Computed values

When a neutral I interstitial in CsGeO6I in P312 (27-atom cell, from the pure elements) is calculated with PBEsol, the E_f is 1.80 eV.
We ran r²SCAN on the MgAg2SiS4(1 0 0) surface in I-42m (11.0 Å film) and found that its surface energy per unit area is 0.75 J m⁻².
When Y2Sc5N7 in C2/m is calculated with HSE06, the unit cell dimension a is 10.31 Å, the b is 4.630 Å, the c lattice constant is 7.272 Å, the density is 4.836 g/cm3, the mean NN distance is 2.235 Å and the lattice parameter β (conventional cell) is 98.04 degrees.
When Cd6HgSeTe6 in R3m is calculated with MS-PBEl, the calculated widest gap in the density of states around EF is 0.258 eV and the calculated energy separation between the highest filled and lowest empty states is 0.258 eV.
When the (100) surface of CaAuCuGe2 in I-4m2 (4.2 Å film) is calculated with LDA (remark: doubtful), the density of states within about 0.2 eV of the Fermi energy is 0.431 states/eV per atom.
When Sr2YTaO6 (strontium yttrium tantalate) in I4/m is calculated with HSE06, the calculated E_gap is 5.42 eV. Experiment gives Sr2YTaO6 (P21/c) an optical gap of 4.7 eV (at room temperature, from the onset of optical absorption).
When substitutional Te (Te_I) (site 3 of 4) in I (elemental iodine) in C2 (1 in 24) is calculated with LDA (remark: doubtful: it includes the strain energy of another functional's geometry), the ΔE_sub is 0.75 eV.
When Cd4SeS3 in P-43m is calculated with LDA (remark: doubtful: it includes the strain energy of another functional's geometry), the enthalpy of mixing ΔH_mix from the F-43m end members CdS and CdSe is 4.425 meV atom⁻¹.
When Pt4Mg5Ga in C2/m is calculated with r²SCAN, the density is 8.969 g/cm3, the mean NN distance is 2.649 Å, the unit cell dimension a is 13.23 Å, the b is 4.377 Å, the c lattice constant is 7.563 Å and the lattice parameter β (conventional cell) is 124.8 degrees.
When a neutral Ag vacancy in CsNpAgS3 in Cmcm (36-atom cell) is calculated with PBEsol, the density of states within about 0.4 eV of the Fermi energy is 1.003 states/eV per atom, the electron spin polarization in an energy window around EF is 100 %, the total spin moment ms of the cell is 17 μB and the maximum atom-resolved spin moment is 2.919 μB.
We ran HSE03 on a Sb-on-As substitution (Sb_As) in Ca3AsClBr2 in P4/mmm (1 in 4) and found that its calculated widest gap in the density of states around EF is 2.347 eV and its calculated energy separation between the highest filled and lowest empty states is 2.347 eV.
When a film, in (100) orientation, of YZnSn2 (about 9 Å thick) is calculated with PBEsol, the unit cell dimension a is 4.306 Å, the b is 9.664 Å, the mean NN distance is 2.842 Å and the height difference Δz between the highest and lowest atoms is 6.805 Å.